Calculations on Ruddlesden-Popper Sr2TiO4 with PET-OMat-S (machine-learned potential) yield a V/N of 13.9 Å³/atom. Measurements on it find a volume of 13.58 Å³/atom (diffraction).
With HSE03, we obtain for TaPtS4 (P2/m) (at 2 GPa) a density of states within about 0.2 eV of the Fermi energy of 0.465 states/eV per atom.
Calculations on SrCaAs4O8 (Cm, no. 8) with rev-vdW-DF2 yield a m_e* of 1.43 mₑ.
With r2SCAN+rVV10, we obtain for Sn2MoS2Se4 (P3m1, no. 156) an E_form of -0.27 eV atom⁻¹.
With MACE-MPA-0 (machine-learned potential), we obtain for Au4AgGa (Cmmm, no. 65) an E_form of -0.07 eV atom⁻¹.
With GFN1-xTB (tight binding), we obtain for B8P6SbAs (Amm2) (-3.6% uniaxial strain along [001], other dimensions held) a computed lowest direct bandgap of 1.266 eV.
Calculations on HfSnPtTe6 (Cm, no. 8) with MACE-MPA-0 (machine-learned potential) yield an E_form of -0.44 eV atom⁻¹.
Calculations on Cr3Pd7 (C2/m, no. 12) (spin-paired calculation) with LDA yield a density of states within about 0.4 eV of the Fermi energy of 1.343 states/eV per atom.
With vdW-DF-cx, we obtain for Y2O2Te (I4/mmm, no. 139) a m_h* (harmonic average over directions) of 0.417 mₑ.
Calculations on Pd4AuCuSn4 (Pm, no. 6) with PET-OMat-S (machine-learned potential) (remark: without LO-TO splitting) yield a highest optical phonon frequency at Γ of 211 cm⁻¹.
With MACE-MPA-0 (machine-learned potential), we obtain for AcCd2BiO6 (R3) (-3.6% biaxial strain in the (0001) plane) an E(ε) − E(0) of 25.10 meV/atom and an average in-plane stress (tensile positive) of -7.150 GPa.
With PET-OMat-S (machine-learned potential), we obtain for ZrZnInAl (Pmmm, no. 47) a VRH shear modulus G of 55.54 GPa, a VRH-averaged elastic modulus E of 139.1 GPa, a ν_H of 0.252, a polycrystalline longitudinal sound velocity of 5.039 km s⁻¹, a shear sound speed (polycrystalline) of 2.900 km s⁻¹ and a Debye temperature derived from elastic moduli of 360.9 K.
Calculations on BN (P-6m2, no. 187) (+2% [1-100] uniaxial strain) with r2SCAN+rVV10 (remark: doubtful) yield a m_h* (harmonic average over directions) of 1.316 mₑ.
With HSE06, we obtain for D022 NbAl3 (+2.25% shear, axes [100] and [001]) a density of states within about 0.2 eV of the Fermi energy of 0.117 states/eV per atom, an E(ε) − E(0) of 2.859 meV/atom and a shear stress σ_s of 2.591 GPa.
With SOGGA, we obtain for MgNi2Ga (P4/mmm) a density of states within about 0.4 eV of the Fermi energy of 0.522 states/eV per atom.
Calculations on ReRu4Co3 (Cmm2) (at 1.5 GPa) with TASK yield a density of states within about 0.2 eV of the Fermi energy of 0.868 states/eV per atom, a near-E_F spin polarization of -6.30 % and a max. atomic spin moment m_s of 1.706 μB.
With SevenNet-l3i5 (machine-learned potential), we obtain for BaSr4Ca4 (I4/mmm, no. 139) a lowest optical-branch frequency at the BZ center (negative for an imaginary mode) of 54.94 cm⁻¹.
With r2SCAN, we obtain for Sr2WTiO6 (C2/m, no. 12) (-1.6% [100] uniaxial strain) a V/N of 12.3 Å³/atom.
Calculations on NiCo3Al4 (P4/mmm, no. 123) with r2SCAN yield a volumetric mass density of 6.274 g/cc, an average nearest-neighbor distance of 2.450 angstrom, a lattice parameter a of 2.819 angstrom, a lattice parameter c of 11.44 angstrom and a mean bond length between the Ni site and its 14 nearest neighbours of 2.627 angstrom.
With PBEsol, we obtain for TaVAl6 (Cmmm, no. 65) (ε_biax = +1% in the (010) plane) a density of states within about 0.4 eV of the Fermi energy of 0.261 states/eV per atom, an E(ε) − E(0) of 3.073 meV/atom and an average in-plane stress (tensile positive) of 3.233 GPa.
With PBEsol, we obtain for Li3CeSb2 (P-3m1) (+1.2% shear strain between [11-20] and [1-100]) a max. atomic spin moment m_s of 0.876 μB, an E(ε) − E(0) of 0.395 meV/atom and a shear stress σ_s of 0.487 GPa.
Calculations on C21H12OS2 (P2/c, no. 13) with rVV10 yield a lowest optical-branch frequency at the BZ center (negative for an imaginary mode) of 30.67 cm⁻¹.
With HSE06, we obtain for ramsdellite TiO2 (Pnma) (+2.4% uniaxial strain along [001]) a lattice parameter a of 9.320 angstrom, a cell parameter along the b axis of 2.950 angstrom, a lattice parameter c of 5.010 angstrom, a volumetric mass density of 3.851 g/cc, an average nearest-neighbor distance of 1.885 angstrom and a shortest center-to-vertex distance in the Ti coordination polyhedron of 1.881 angstrom. Measurements on TiO2 (Pnma) find a = 9.459, b = 2.958, c = 4.902 Å (diffraction, on the paper's own axes). Measurements on unstrained TiO2 (TiO2-R (ramsdellite), Pnma) find a density of 3.87 g/cm³.
With HSE06, we obtain for Li4RhAg3 (R-3m, no. 166) a bulk elastic modulus of 54 GPa.
Calculations on Ni2CoCuIn2 (P3m1, no. 156) with PBEsol yield a V/N of 13.4 Å³/atom.
With HSE06+D3(BJ), we obtain for C12H12O4 (C2/m, no. 12) (3 GPa) (remark: without LO-TO splitting) a highest optical phonon frequency at Γ of 3254 cm⁻¹.
With r2SCAN, we obtain for HfVSb (I4/mmm, no. 139) (ε_biax = -0.5% in the (110) plane) a lattice parameter a of 4.040 angstrom, a lattice parameter c of 13.99 angstrom, a volumetric mass density of 10.22 g/cc, an average nearest-neighbor distance of 2.792 angstrom, a shortest center-to-vertex distance in the Sb coordination polyhedron of 2.756 angstrom and a maximum first-shell bond length around antimony of 2.910 angstrom.
With r2SCAN, we obtain for GaVO4 (Cmmm, no. 65) (using the GaTaO4 cell parameters) a bulk elastic modulus of 121 GPa.
With r2SCAN+rVV10, we obtain for AlB2N3 (C2/m, no. 12) (0.5 GPa) (remark: doubtful) a m_h* (harmonic average over directions) of 1.025 mₑ.
With optPBE-vdW, we obtain for Rb2MgCl2Br2 (I4/mmm, no. 139) a computed lowest direct bandgap of 4.352 eV.
Calculations on Pt7Al (Fm-3m, no. 225) (+2% [111] uniaxial strain) with EAM (force field) yield a V/N of 15.1 Å³/atom.
With PBEsol, we obtain for CuSiPS (R3m, no. 160) (using the CuSiAsS cell parameters) a strong optical absorption onset E_onset at 10 μm⁻¹ of 1.832 eV, an optical reflectivity at a wavelength of 589 nm of 34.98 %, a refractive index at a wavelength of 589 nm of 3.768, an extinction coefficient at 589 nm of 0.670, a refractive index at a wavelength of 193 nm of 1.892 and an extinction coefficient at 193 nm of 2.217.